DFT results

Within r²SCAN+rVV10, C16H28N2O2Hg (C2) is found to have a hole effective mass (harmonic mean over directions) of 4.551 m₀.
Sn2ZrS4Te2 (P-3m1) (at 8 GPa) was studied in hybrid DFT (HSE06), where its mean density of states in a window of roughly ±0.2 eV centred on EF equals 0.201 states/eV per atom.
Mn3Si (trimanganese silicide) (P63/mmc) (120° magnetic order) was studied in DFT (PBEsol), where its lattice constant a equals 4.984 Å, its c-axis lattice parameter equals 4.085 Å, its density equals 7.292 g/cm³ and its mean NN distance equals 2.472 Å. Experimentally, Mn3Si (Fm-3m) has a density of 6.72 g/cm³.
Within BEEF-vdW, LuSeH (P-6m2) is found to have an atomic volume of 16.0 Å³ per atom.
Within PET-OMat-S (machine-learned potential), Fe4CoNi2 (Fmm2) is found to have a wavenumber of the lowest-lying optical phonon at the Brillouin zone centre (negative if imaginary) of -57.51 1/cm.
KVF2Cl2 (P4/mmm) was studied in DFT (PBEsol), where its formation energy per atom equals -2.24 eV/atom.
Mo3Ru3AgAl (Pmm2) (+1.5% shear strain between [010] and [001]) was studied in SOGGA, where its mean density of states in a window of roughly ±0.2 eV centred on EF equals 0.952 states/eV per atom, its strain energy equals 0.557 meV atom⁻¹ and its τ equals 0.837 GPa.
Ga2AlN3 (P3m1) ((0001) in-plane biaxial strain of -2%) was studied in hybrid DFT (HSE06), where its calculated direct band gap equals 3.897 eV, its strain energy equals 13.38 meV atom⁻¹ and its avg. in-plane stress (+ = tension) equals -10.00 GPa. Experimentally, Ga2AlN3 (alloy, P63mc) has a band gap of 4.09 eV (film, photoluminescence peak).
Within DFT (r2SCAN), Cu4CoSn2S7 (C2) (remark: not the ground state; doubtful: the gap is so narrow that the bands may be inverted) is found to have an effective mass of electrons of 0.07 m₀.
Within DFT (r2SCAN), CaMg2Hg3O6 (C2/m) is found to have a formation energy per atom of -1.75 eV/atom.
Within r²SCAN+D3(BJ), C5H4N2Se2 (P21/m) (at 0.5 GPa) is found to have a first-shell Se bond distance (max.) of 1.887 Å and a (V − V0)/V0 of -2.619 %.
Pb5SSe4 (Immm) was studied in hybrid DFT (HSE06), where its calculated direct band gap equals 0.787 eV.